First-principles data

a learned potential, Reuss's bound at 300 K, on a structure that the potential relaxed and DFT didn't predicts that Rh5Zn2SiB2 (space group P4/mbm) has a Reuss bulk modulus at 300 K by a learned potential of 227.5 GPa.

r²SCAN, for the best-conducting or the mean polarisation gives BaMg₂In₂ (space group I4/mmm) an energy of the lowest plasmon for the best-conducting or the mean polarisation of 10.26 eV.

GGA-PBE gives Tc₄Fe₂GeSi (space group R3̄m) an energy of formation of -0.17 eV per atom.

In the lab, AuIn2 (Fm-3m) shows a formation enthalpy of -18 kcal/mol, or -0.26 eV/atom (298.15 K). GGA-PBEsol predicts that fluorite-type AuIn₂ has an energy of formation of -0.25 eV per atom.

r²SCAN+rVV10 predicts that KGeBr₃ (potassium germanium bromide) (space group R3c) has a largest coupling of a longitudinal thickness vibration of 46.5 % and a largest longitudinal piezoelectric stress coefficient of 0.91 C/m².

r²SCAN+rVV10 gives CsRbS (space group P4/nmm) a net moment of 0.00 μB per atom.

phonons alone in PBEsol, at 300 K predicts that LaCu₂Si₂ (space group I4/mmm) has a mean free path of electrons at 300 K of 13.2 nm.

r²SCAN predicts that SrAg₄As₂ (space group R3̄m) has a theoretical band gap of 0.00 eV.

r²SCAN+rVV10 predicts that PdTiTe₂ (space group P3m1) has a density of 6.56 g/cm³ and a cohesive energy of 4.28 eV/atom.

Experiment gives Ti6Si2B (P-62m) a volume of 14.86 Å³/atom (diffraction). r²SCAN predicts that Ti6Si2B (space group P-62m) has a volume of 14.6 Å³ per atom.

In experiments on KNaV2O6 (C2/c), the volume is 15.07 Å³/atom (296 K, diffraction). r²SCAN predicts that KNaV₂O₆ (space group R3̄) has a volume of 12.4 Å³ per atom.

r²SCAN+rVV10 gives SrGa₂Br₅Cl (space group P2₁2₁2₁) a volume of 29.5 Å³ per atom.

r²SCAN+rVV10 predicts that NaCa2As3 (space group Cmcm) has a share of sunlight that a flat surface absorbs of 56 %, a plasmonic quality −ε1/ε2 at 633 nm of 2.57, a reflectance at 633 nm of 42 %, a transmittance of daylight through a film 10 nm thick of 86 % and a contrast of the reflectance between polarisations at 633 nm of 79 points.

r²SCAN with independent particles and HSE06's gap, at 589 nm predicts that HgWO₄ (mercury tungstate) (space group C2/c) has a birefringence at 589 nm, if that lies below the direct gap of 0.265 and a refractive index at 589 nm, if that lies below the direct gap of 2.24.

r²SCAN+rVV10 predicts that Cs2GeSbAs (space group Pbam) has a net moment of 0.00 μB per atom.

r²SCAN+rVV10 gives KSbBr2Cl2 (space group P2/c) a volume of 31.6 Å³ per atom.